First-principles data

B19 AuTi / GGA-PBEsol (remark: without LO-TO splitting) / highest phonon wavenumber at q = 0 (without LO–TO splitting) 228 cm⁻¹
K6Fr2Te3Se in #42 / PET-MAD-S 1.6 (machine-learned potential) (remark: without LO-TO splitting) / highest phonon wavenumber at q = 0 (without LO–TO splitting) 136 cm⁻¹
Ge2STe in Cm, +1.5% biaxial strain in the (100) plane / GGA-PBEsol (remark: without LO-TO splitting) / highest phonon wavenumber at q = 0 (without LO–TO splitting) 204 cm⁻¹
SnSi2 in #10 / GGA-PBEsol (remark: without LO-TO splitting) / highest phonon wavenumber at q = 0 (without LO–TO splitting) 451 cm⁻¹
ZnPtC4N4 in #132 / r²SCAN+D3(BJ) (remark: without LO-TO splitting) / highest phonon wavenumber at q = 0 (without LO–TO splitting) 2299 cm⁻¹
GaTiZr4 in #123 / r²SCAN (remark: without LO-TO splitting) / highest phonon wavenumber at q = 0 (without LO–TO splitting) 217 cm⁻¹
CuTi2Ge in #123, ε_biax = +1% in the (001) plane / optPBE-vdW (remark: without LO-TO splitting) / highest phonon wavenumber at q = 0 (without LO–TO splitting) 301 cm⁻¹
AlSbO4 (aluminum antimonate) in #152 / r²SCAN (remark: without LO-TO splitting) / highest phonon wavenumber at q = 0 (without LO–TO splitting) 951 cm⁻¹
Ca2La4CoNi3 in Cm, +2% biaxial strain in the (001) plane / PET-OMat-S (machine-learned potential) (remark: without LO-TO splitting) / highest phonon wavenumber at q = 0 (without LO–TO splitting) 153 cm⁻¹
AlCd2AgTe4 in #121, ε_biax = +3% in the (001) plane / PET-OMAD-S (machine-learned potential) (remark: without LO-TO splitting) / highest phonon wavenumber at q = 0 (without LO–TO splitting) 295 cm⁻¹
Zn3WN4 in I-42m / PET-MAD-S 1.6 (machine-learned potential) (remark: without LO-TO splitting) / highest phonon wavenumber at q = 0 (without LO–TO splitting) 852 cm⁻¹
ZnTe (zinc telluride) in #181, under uniaxial strain of +0.75% in the [0001] direction / PET-MAD-S 1.6 (machine-learned potential) (remark: without LO-TO splitting) / highest phonon wavenumber at q = 0 (without LO–TO splitting) 187 cm⁻¹; vs measured: unstrained ZnTe (zinc blende, F-43m): highest zone-centre phonon = 177 cm⁻¹ (single crystal, 300 K, off-resonance Raman)
Rh3ZrB in #221 / HSE (remark: without LO-TO splitting) / highest phonon wavenumber at q = 0 (without LO–TO splitting) 549 cm⁻¹
Cr3N in #182 / HSE (remark: without LO-TO splitting) / highest phonon wavenumber at q = 0 (without LO–TO splitting) 677 cm⁻¹
Sn4SiGe5 in Imm2, -2% biaxial strain in the (010) plane / GGA-PBEsol (remark: without LO-TO splitting) / highest phonon wavenumber at q = 0 (without LO–TO splitting) 351 cm⁻¹
HfTiS2Se2 in #164, pressure: 6 GPa / HSE06+D3(BJ) (remark: without LO-TO splitting) / highest phonon wavenumber at q = 0 (without LO–TO splitting) 375 cm⁻¹